{"compound": "Cu3PdAuPt", "space_group": "I4/mmm, #139", "method": "PET-OMat-S (machine-learned potential)", "bulk modulus B [GPa]": 161}
{"compound": "NaPSe3", "space_group": "P-1", "method": "HSE06", "volume per atom [Å³ per atom]": 27.4}
{"compound": "RuCaBa2O6", "space_group": "Fm-3m, #225", "method": "WC", "remark": "not the ground state", "average DOS within approximately ±0.4 eV of the Fermi level [states/eV per atom]": 0.400, "degree of spin polarisation around EF [%]": 62.32, "maximum site-projected spin moment [μ_B]": 0.907}
{"compound": "ScSeS", "space_group": "P-1, #2", "method": "HISS", "computed E_gap [eV]": 2.44}
{"compound": "NbTa5C3", "space_group": "P3m1, #156", "system": "molybdenum on the tantalum site (site 4 of 5), substituted fraction x = 1/20", "method": "r2SCAN", "unit-cell parameter a [angstrom]": 3.111, "unit cell dimension c [angstrom]": 14.81, "avg. dopant–NN distance (3 neighbors) [angstrom]": 2.157, "atomic volume change ΔΩ/Ω0 [%]": -0.424}
{"compound": "GaIn2P2As", "space_group": "Cm, #8", "system": "neutral indium vacancy (site 4 of 4), simulation box of 36 atoms", "method": "B3PW91", "remark": "doubtful", "computed widest gap in the density of states around EF [eV]": 0.379, "computed energy gap between occupied and unoccupied states [eV]": 0.000, "total magnetic moment per cell [μ_B]": 1}
{"compound": "TaMo3Ge4Si4", "space_group": "Pm", "system": "Ga substituting for Si (next to 3 Ge, 3 Mo, 2 Si and 2 Ta), 1 in 8", "method": "r2SCAN+rVV10", "average DOS within approximately ±0.4 eV of the Fermi level [states/eV per atom]": 0.281}
{"compound": "Ni4PdCo2Fe", "space_group": "P-4m2, #115", "system": "neutral nickel vacancy (next to 4 Co, 2 Fe, 4 Ni and 2 Pd), simulation box of 32 atoms", "method": "r2SCAN", "avg. 1NN radial relaxation around the defect (+ outward, − inward) [angstrom]": -0.017, "largest displacement magnitude among host-lattice atoms [angstrom]": 0.072}
{"compound": "In2Y6C", "space_group": "Fm-3m, #225", "system": "phosphorus on the carbon site, substituted fraction x = 1/4", "method": "r2SCAN", "energy of substitution [eV]": -0.61}
{"compound": "SnO2", "space_group": "Fd-3m, #227", "method": "LDA", "bulk modulus B [GPa]": 90, "experimental value": "SnO2 (P42/mnm): bulk modulus = 203 GPa (polycrystal, ultrasonic)"}
{"compound": "Ca2Pt2In", "space_group": "C2/c", "system": "(010) surface, 8.5 Å film", "method": "HSE06", "work function [eV]": 3.31}
{"compound": "V2TiC2", "space_group": "Immm, #71", "system": "(010) surface, 4.0-Å-thick slab", "method": "MS-PBEl", "work function [eV]": 3.73}